Computed values

| compound | symmetry | system | functional | remark | largest on-site spin moment [Bohr magnetons] | lab value |
|---|---|---|---|---|---|---|
| U₃O₈ (triuranium octoxide) | Cmmm, #65 | (100) face, t_film = 10.4 Å | DFT-PBEsol | - | 0.673 | - |
| Cr₃TiTe₈ | R-3m, #166 | isolated sheet, layer count 2 | DFT-HSE06 | - | 3.225 | - |
| cubic double perovskite ReZnBa₂O₆ | - | - | DFT-PBEsol | doubtful: the moment doesn't fit the electron count, so bands are partly filled on this k-mesh | 0.469 | - |
| FeK₂O₆I | Fm-3m, #225 | - | r2SCAN-L | not the ground state | 3.937 | - |
| KBaVF6 | P3m1 | - | DFT (LDA) | - | 1.485 | - |
| Sn₂HgSr₄ | R-3m, #166 | Sb incorporated on the Sn sublattice, on 1 of 8 sublattice sites | MS1 | - | 0.021 | - |
| Tb2O2Te | I4/mmm | - | r2SCAN-L | - | 5.721 | - |
| K2NiF4-type strontium orthotitanate | - | Mn incorporated on the Ti sublattice, on 1 of 5 sublattice sites | r2SCAN+rVV10 | doubtful: differences from other cells or methods may come from unequal k-meshes, smearings or other settings | 2.575 | - |
| CoLi₃₅O₃₆ | R-3m, #166 | - | WC | - | 1.870 | - |
| Pt₄VS₃Se₇ | Cm, #8 | isolated sheet, layer count 2 | mBEEF | - | 1.587 | - |
| U3Sb4 | I-43d | - | LDA+U | doubtful: the moment doesn't fit the electron count, so bands are partly filled on this k-mesh | 2.605 | ordered moment 1.72 μB (Th3P4 type, for U, U1-4 sites, net moment along [001]) |
| Cu2MoO5 | C2/m | - | DFT-HSE06 | - | 0.748 | - |
| Sb₂Se₂Te | R3m, #160 | Ni incorporated on the Sb sublattice (next to 3 Se and 3 Te), on 1 of 14 sublattice sites | rVV10 | - | 0.619 | - |
| (100) MoCs₂OBr₅ surface | I4mm, #107 | t_film = 15.0 Å | r2SCAN+D3(BJ) | - | 0.461 | - |
| (110) Fe₂CsSe₃ surface | Cmcm, #63 | t_film = 7.4 Å | HISS | - | 3.185 | - |
| CrCuSr₂O₃S | P4/nmm, #129 | - | EV93 | - | 2.743 | - |
| Cs2MoOF5 | I4mm | (100) surface, 12.9 Å film | DFT-PBEsol | - | 0.505 | - |
| AsOF | Cc, #9 | Si incorporated on the As sublattice, on 1 of 12 sublattice sites | HLE17 | doubtful: differences from other cells or methods may come from unequal k-meshes, smearings or other settings | 0.380 | - |
| Co₂Sr₃O₄Cl₂ | I4/mmm, #139 | - | HSE12s | - | 2.637 | - |
| (100) AlFeLa₂O₆ surface | I4/m, #87 | t_film = 10.8 Å | DFT-r2SCAN | not the ground state; doubtful: the result may have an error that comes from the set-up or the analysis | 4.017 | - |
| HfVO4 | C2/m | (100) surface, 18.1 Å film | DFT-HSE06 | - | 0.793 | - |
| CoMg₂As₂O₈ | P-1, #2 | - | DFT-PBEsol | - | 2.553 | - |
| GdH₂O₂Cl | P2₁/m, #11 | - | DFT-r2SCAN | - | 6.761 | - |
| HMnCl3 | P-1 | sheet, 1 layer | r2SCAN+rVV10 | not the ground state | 4.544 | - |
| Tl2CrFeF6 | I4/mmm | - | DFT-PBEsol | - | 3.276 | - |
| RhSrF₆ | R-3m, #166 | - | DFT-r2SCAN | - | 0.596 | - |
| CsNiF3 | R3m | - | DFT-r2SCAN | - | 1.738 | CsNiF3 (P63/mmc): ordered moment 2.26 μB (for Ni, neutron diffraction) |
| (010) double perovskite NiMnIn₂O₆ surface | - | t_film = 10.6 Å | DFT-r2SCAN | - | 2.762 | - |
| Zn₂RuTi₃ | - | film with its surfaces parallel to the (101) planes, ~9 Å thick ({310} of the parent cubic lattice), outermost Ti replaced by Zr | WC | doubtful | 0.708 | - |
| (11-20) MnNaCs₂H₆ surface | P-3m1, #164 | t_film = 9.3 Å | DFT-PBEsol | - | 1.787 | - |
| (11-20) TlGd₂ surface | P6₃/mmc, #194 | t_film = 5.4 Å | DFT-HSE06 | doubtful: the result may have an error that comes from the set-up or the analysis | 7.564 | - |
| La₃Sr₃Na₃OF₁₇ | P1, #1 | - | MS1 | - | 0.731 | - |